Computed values

[r2SCAN+U] TiPtO4 in #109: density ρ = 7.92 g/cm^3, formation energy with respect to competing phases = 16 meV per atom
[DFT-r2SCAN] HfBeO3 in #167: density ρ = 7.49 g/cm^3, formation energy with respect to competing phases = 125 meV per atom, atomisation energy per atom = 7.08 eV atom⁻¹
[DFT-r2SCAN] LaTaO4 in C2/c: density ρ = 7.69 g/cm^3, formation energy with respect to competing phases = -50 meV per atom, atomisation energy per atom = 7.39 eV atom⁻¹
[DFT-HSE06] beta-manganese(II) sulfide in #216: calculated direct band gap = 3.39 eV
[DFT-r2SCAN] VTaNiO6 in #12: bulk modulus B = 157 GPa
[r2SCAN+U] Cu3Ti2O6 in C2/m: shear elastic modulus = 36 GPa, elastic modulus = 92 GPa
[HSE06, with r2SCAN's spin-orbit correction] GaCsSb4 in #62, wavelength: 670, thickness: 2000, diameter: 20, bias: 3, gap: HSE06, bands: semilocal: calculated photodiode band gap = 0.78 eV
[r2SCAN+rVV10] Sb4Te2Se in #166: net magnetic moment μ = 0.00 μB/atom
[DFT-r2SCAN] Th2NaSi6N11 in #100, (110) slab: IP = 3.65 eV
[DFT-HSE06] NaBiO3 (sodium bismuthate) in #161: calculated direct band gap = 1.42 eV, calculated band gap with SOC = 1.44 eV, density ρ = 7.16 g/cm^3, formation energy with respect to competing phases = 63 meV per atom [experiment: NaBiO3 (R-3): band gap = 2.6 eV, density = 6.5 g/cm³ (given as relative density)]
[DFT-r2SCAN] P2O5 (diphosphorus pentoxide) in #150, (11-20) slab: surface energy per unit area = 0.21 J/m^2
[DFT-r2SCAN] ordered SnAs1.5P0.5 in #44: density ρ = 5.05 g/cm^3, formation energy with respect to competing phases = 24 meV per atom, atomisation energy per atom = 3.11 eV atom⁻¹
[DFT-HSE06] HfAl10Tl8Cs2Ge9O40 in #1: ε_∞ = 2.98, lowest optical phonon frequency at Γ = 19 1/cm, max. Gamma-point phonon frequency (incl. LO/TO splitting) = 1022 1/cm
[DFT-r2SCAN] Cu2Ti3O in #213, (110) slab: surface energy per unit area = 2.01 J/m^2
[DFT-r2SCAN] ZnMg23Sr6 in #225: bulk modulus B = 31 GPa
[DFT-r2SCAN] LN-type zinc metastannate, (10-17) slab: surface energy per unit area = 1.63 J/m^2